First-principles data

At the r2SCAN level, orthorhombic Co2 Th1 (space group Cmmm) shows a volume of 18.6 Å³ per atom.
According to HSE06+D3, rhombohedral Cl5 I1 Sr3 (space group R3m) has a volume of 30.2 Å³ per atom.
At the r2SCAN level, TlSe-type In$_{0.5}$Ga$_{0.5}$Te (space group I4/mcm) shows a volume of 30.9 Å³ per atom.
At the r2SCAN level, orthorhombic ordered InSb$_{0.2}$As$_{0.8}$ (space group Imm2) shows a volume of 29.8 Å³ per atom.
At the r2SCAN level, orthorhombic Cr1 N1 O1 Rb1 (space group I2$_1$2$_1$2$_1$) shows a volume of 16.6 Å³ per atom.
At the r2SCAN level, tetragonal Bi1 Mg1 Ni2 Y4 (space group I4/mcm) shows a volume of 24.5 Å³ per atom.
According to r2SCAN+rVV10, Na2BaGeTe4 (space group I-42m) has a volume of 32.2 Å³ per atom.
At the PBE level, monoclinic Ba2 La1 O6 Sb1 (space group C2/m) shows a volume of 16.5 Å³ per atom.
According to r2SCAN, Ba2La2Co4O11 (space group Pmmm) has a volume of 12.7 Å³ per atom.
At the PBEsol level, orthorhombic Au1 Se1 Tl1 (space group Pmma) shows a volume of 28.5 Å³ per atom.
At the r2SCAN level, tetragonal As1 Mn1 Pd1 Rh1 (space group P4/nmm) shows a volume of 14.7 Å³ per atom.
At the r2SCAN+rVV10 level, monoclinic cobalt dichloride (CoCl$_2$) (space group P2$_1$/c) shows a volume of 18.2 Å³ per atom. In the lab, CoCl2 (R-3m) shows a volume of 21.09 Å³/atom (diffraction).